Ta5Cr (C2/m), uniaxially strained by -2% along [001] by PET-OMat-S (machine-learned potential) → energy relative to the unstrained structure 2.778 meV/atom, uniaxial stress (tension positive) -2.577 GPa
HfPtGa (P6_3/mmc) by HSE → lowest optical phonon frequency at Γ (imaginary shown as negative) 32.95 1/cm
CsCl-type FeV, (001)-plane biaxial strain: -2% by HLE17 (remark: doubtful) → total magnetic moment per atom 0.04 μB/atom; vs measured: unstrained FeV (CuZn type, Pm-3m): saturation moment per atom 0.49 μB (0 K, ordered state)
Ta2WO8 (Cm), (001) biaxial strain, ε∥ = +2.25%, ε⊥ = 0 by GGA-PBEsol (remark: doubtful) → shortest W nearest-neighbour distance 1.779 Å, longest center-to-vertex distance in the W coordination polyhedron 2.097 Å
Zr2SnS2Se4 (P3m1), uniaxially strained by +2.4% along [11-20] by MACE-MPA-0+D3(BJ) (machine-learned potential) → volume 24.4 Å³ per atom
Sr2TlInCl2Br4 (Pm) by vdW-DF3-opt1 → volume 32.6 Å³ per atom
Cs2Cd3Zr2S8 (P-1) by r²SCAN → reciprocal of the direction-averaged inverse hole effective mass 1.770 mₑ
GaAl2N3 (Imm2) by GGA-PBEsol → orientationally averaged electronic relative permittivity εr,∞ 5.010, n∞ (orientational average) 2.238; vs measured: GaAl2N3 (alloy, P63mc): refractive index 2.176 (film, in the basal plane, prism coupling at 632.8 nm)